{"compound": "trigonal SnCd4Zr5B8", "space_group": "P3m1", "method": "DFT (r2SCAN)", "cell volume per atom [Å³ per atom]": 14.3}
{"compound": "hexagonal Ir4Os2Cr", "space_group": "P6_3/mmc", "method": "DFT (r2SCAN)", "cell volume per atom [Å³ per atom]": 14.0}
{"compound": "red lead (Pb3O4)", "observed": "volume = 18.20 Å³/atom (293 K, diffraction)", "method": "DFT (r2SCAN)", "cell volume per atom [Å³ per atom]": 18.8}
{"compound": "rhombohedral Pt3Ni13Sc6Si7", "space_group": "R3m", "method": "DFT (r2SCAN)", "cell volume per atom [Å³ per atom]": 13.3}
{"compound": "tetragonal Ti2Ge", "space_group": "P4/nmm", "method": "DFT (r2SCAN)", "cell volume per atom [Å³ per atom]": 16.4}
{"compound": "tetragonal SnZnLi2Te4", "space_group": "I-4", "method": "r2SCAN+rVV10", "cell volume per atom [Å³ per atom]": 30.9}
{"compound": "tetragonal MgBaPF", "space_group": "P4/nmm", "method": "DFT (r2SCAN)", "cell volume per atom [Å³ per atom]": 22.2}
{"compound": "tetragonal Ni16Ta6Ge3As4", "space_group": "I4/mmm", "method": "DFT (r2SCAN)", "cell volume per atom [Å³ per atom]": 12.5}
{"compound": "Zr(TeO3)2", "space_group": "P41212", "method": "DFT (r2SCAN)", "cell volume per atom [Å³ per atom]": 16.2}
{"compound": "tetragonal Sn2GeSi", "space_group": "I-42d", "method": "hybrid DFT (HSE06)", "cell volume per atom [Å³ per atom]": 27.9}
{"compound": "orthorhombic SnNi", "space_group": "Cmcm", "observed": "SnNi (P63/mmc): volume = 18.18 Å³/atom (diffraction)", "method": "DFT (r2SCAN)", "cell volume per atom [Å³ per atom]": 16.1}
{"compound": "tetragonal CuPN2", "space_group": "I-42d", "method": "r2SCAN+rVV10", "cell volume per atom [Å³ per atom]": 9.5}